Task: estimate the mBJ result for Ge2SiN4 in Pm, #6.
Answer: calculated band gap 4.30 eV

Q: What does PBE+D3(BJ) give for Zr3STe5 in P3m1, #156?
A: The E_form is -1.01 eV atom⁻¹.

Task: estimate the PBE result for LiPd in P-6m2, #187 (biaxially strained by -1.5% in the (10-10) plane).
Answer: cell volume per atom 13.9 Å³/atom
In the lab, unstrained LiPd (P-6m2) shows a volume of 13.85 Å³/atom (diffraction).

Q: What does SevenNet-0 (machine-learned potential) give for CaOsO2Se in P4/mmm?
A: The E_form is -1.23 eV atom⁻¹.

Q: What does PBE give for MnFePd2 in I-4m2, #119?
A: The magnetization M is 0.16 μB per atom.

Task: estimate the PET-OMat-S (machine-learned potential) result for Li2ZnTiO4 in P-6m2, #187.
Answer: lowest optical phonon frequency at Γ (imaginary shown as negative) 37.19 cm⁻¹

Q: What does r2SCAN give for rock-salt InN in Fm-3m?
A: The cell volume per atom is 12.7 Å³/atom.
Experiment gives InN (P63mc) a volume of 15.39 Å³/atom (diffraction).

Q: What does HSE06@PBE give for Nb2O5 in Pbam, #55 (biaxially strained by +1.5% in the (010) plane)?
A: The calculated lowest direct band-gap energy E_dir is 4.332 eV.
Measurements on unstrained Nb2O5 (orthorhombic, Pbam) find a band gap of 3.5 eV.

Task: estimate the PBEsol result for LaYFe2O6 in P-3m1, #164 (remark: not the ground state).
Answer: magnetization M 0.81 μB per atom

Q: What does PBEsol give for Ni3Zn3GaSb in Amm2, #38 (pressurized to 8 GPa)?
A: The longest Ga bond length in the first coordination shell is 2.775 Å and the dilatation ΔV/V is -5.355 %.

Q: What does rVV10 give for hcp Al in P63/mmc (-1% biaxial strain in the (0001) plane)?
A: The cell volume per atom is 16.4 Å³/atom.
When unstrained Al (Fm-3m) is measured, the volume is 16.41 Å³/atom (diffraction).

Q: What does LDA give for TiTaNbN3 in Imm2 (+2.4% biaxial strain in the (010) plane)?
A: The electronic density of states near the Fermi level (within about 0.2 eV) is 0.430 states/eV per atom, the energy difference ΔE with respect to the unstrained lattice is 26.13 meV/atom and the mean biaxial stress (tension positive) is 16.21 GPa.

Q: What does LDA give for AlB3N3Sb in Pmm2, #25?
A: The electronic density of states near the Fermi level (within about 0.2 eV) is 0.111 states/eV per atom.

Q: What does HSE06@PBE give for SnSi5Ge6 in C2, #5 (biaxially strained by -2% in the (010) plane) (remark: doubtful: the step to a band edge, which was taken from another method's bands, may not hold here)?
A: The calculated band gap is 0.74 eV.

Task: estimate the rev-vdW-DF2 result for fcc Pt.
Answer: cell volume per atom 15.5 Å³/atom
Experiment gives Pt (Fm-3m) a volume of 15.08 Å³/atom (diffraction).

Task: estimate the LAK result for Fe3AlB in Pm-3m, #221.
Answer: electronic density of states near the Fermi level (within about 0.2 eV) 0.844 states/eV per atom, spin polarisation of the electronic states near the Fermi level -71.35 % and maximum site-projected spin moment 2.593 μ_B